Computed values

GW (G0W0 from PBE) run on orthorhombic barium titanate, (001) in-plane biaxial strain of -2% finished: calculated E_g (direct) = 4.332 eV [expt.: unstrained BaTiO3 (tetragonal, P4mm): smallest direct gap 3.13 eV (single crystal, 298 K, from k^2 extrapolation, optical absorption edge)]
DFT (PBEsol) run on orthorhombic PdSeS in Pca2₁ (remark: doubtful) finished: cell parameter along the b axis = 7.408 Å
r²SCAN+rVV10 run on rhombohedral Ta₄Nb₃C₇ in R3m, (0001) in-plane biaxial strain of +2% finished: mean atomic volume = 11 A^3/atom
DFT (r2SCAN) run on orthorhombic TiW in Cmmm finished: N(E) within ~0.2 eV of E_F = 1.280 states/eV per atom, average v_F = 4.247 10⁵ m/s
DFT (PBEsol) run on orthorhombic MoPt₂Si₃ in Pmc2₁, +3% uniaxial deformation along [100], cell otherwise fixed finished: calculated E_gap = 0.0 eV
rev-vdW-DF2 run on trigonal Ge₂In₂O₅ in P3̄m1, same cell size and shape as Ge₂Ga₂O₅ finished: hole effective mass (harmonic mean over directions) = 0.752 m0
r²SCAN+rVV10 run on ZrHf3Si4 in Pm finished: N(E) within ~0.2 eV of E_F = 0.207 states/eV per atom
DFT (r2SCAN) run on trigonal ordered Mg₀.₂₅Zn₀.₇₅O in P3m1 finished: hole effective mass (harmonic mean over directions) = 0.770 m0
DFT (PBEsol) run on orthorhombic SnCSi₂O₈ in Imm2 finished: mean atomic volume = 10 A^3/atom
DFT (PBE) run on rhombohedral CuInTe₂ (copper indium telluride) in R3m finished: enthalpy of formation = -0.2 eV per atom [expt.: CuInTe2 (I-42d): formation enthalpy -107.1 kJ/mol]
PET-OMat-S (machine-learned potential) run on hcp scandium in P6₃/mmc, at 1.5 gigapascals finished: mean atomic volume = 24 A^3/atom [expt.: Sc (P63/mmc) at ambient pressure: volume 24.81 Å³/atom (diffraction)]
PET-OMat-S (machine-learned potential) run on tetragonal MgSnS₂ in P4/mmm (remark: without LO-TO splitting) finished: top zone-centre optical mode = 164 cm⁻¹
PET-MAD-S 1.6 (machine-learned potential) run on AuCuSn2 in P-3m1, +1.5% uniaxial strain along [1-100] finished: mean atomic volume = 21 A^3/atom
DFT (PBE) run on orthorhombic InAlAsSb in Pmm2 finished: mean atomic volume = 30 A^3/atom
DFT (r2SCAN) run on ilmenite-type MnNiO₃ finished: maximum local spin moment = 2.774 μB [expt.: ordered moment 2.2 μB (for Mn, neutron diffraction)]
PBEsol+D3 run on ZnTe in F-43m, +1.2% biaxial strain in the (001) plane finished: calculated E_g (direct) = 0.892 eV [expt.: unstrained ZnTe (sphalerite, F-43m): band gap 2.2 eV]